When Cd3Zn3S2Te4 [Cm] is calculated with r2SCAN+D3(BJ)-ATM, the hole conductivity effective mass (directional harmonic mean) is 0.274 m0.

When tetragonal carbon dioxide [P42/mnm] (at 2 GPa) is calculated with r2SCAN+D3(BJ) (remark: without LO-TO splitting), the highest Γ-point phonon frequency is 2374 cm-1. When CO2 (alpha-CO2 (cubic), Pa-3) is measured, the highest zone-centre phonon is 2344 cm⁻¹ (film, 65 K, infrared transmission spectroscopy).

We ran PET-OMAD-S (machine-learned potential) on orthorhombic Ta2NbWRu2 [Cmmm] (+3% uniaxial strain along [001], other dimensions held) and found that its strain-induced change in total energy is 14.80 meV/atom and its uniaxial stress σ (positive in tension) is 9.786 GPa.

When cubic Mg6NPAs2 [Fm-3m] is calculated with GAM, the E_form is -0.07 eV per atom.

When trigonal HfNbRuN3 [P312] is calculated with r2SCAN+rVV10, the E_form is -0.91 eV per atom.

We ran PBEsol on cubic CaRhCu4 [F-43m] and found that its ρ(300 K) is 21.5 uOhm cm.

We ran r²SCAN on RbLaO2 [P63/mmc] and found that its CBM effective mass is 0.79 m0.

When orthorhombic Pd2GeSb [Pmc21] (on the lattice of Rh2GeSb) is calculated with r²SCAN, the mean nearest-neighbor separation is 2.530 Å and the average nearest-neighbor distance at the 10-coordinate Pd site is 2.780 Å.

When fluorite-type nickel disilicide (-0.75% biaxial strain in the (110) plane) is calculated with HISS, the computed electronic band gap is 0.00 eV.

We ran rev-vdW-DF2 on monoclinic Rb2SrCd2S4 [C2/m] and found that its CBM effective mass is 0.26 m0.

We ran r2SCAN+D4 on rhombohedral In3GaPSb3 [R3m] (at 0.5 GPa) and found that its density of states N(E) averaged over approximately EF ± 0.2 eV is 0.030 states/eV per atom.

We ran r²SCAN on monoclinic K4SiCN4 [C2/m] and found that its direction-averaged optical dielectric constant is 2.871 and its isotropically averaged refractive index n(λ → ∞) is 1.694.

We ran LDA on chalcopyrite copper gallium diselenide (+1.6% uniaxial strain along [100]) (remark: without LO-TO splitting) and found that its highest Γ-point phonon frequency is 250 cm-1. In experiments on unstrained CuGaSe2 (chalcopyrite, I-42d), the highest zone-centre phonon is 273 cm⁻¹ (single crystal, E mode, Raman).

We ran HSE06 on tetragonal Ba2Sr2P2O [I4/mmm] and found that its computed electronic band gap is 1.23 eV.

When tetragonal Ni4Zn3Al [I4/mmm] is calculated with r²SCAN, the V/N is 11.6 Å³ per atom.

When BaNiPF [P4/nmm] (+1.6% biaxial strain in the (001) plane) is calculated with WC, the computed electronic band gap is 0.00 eV.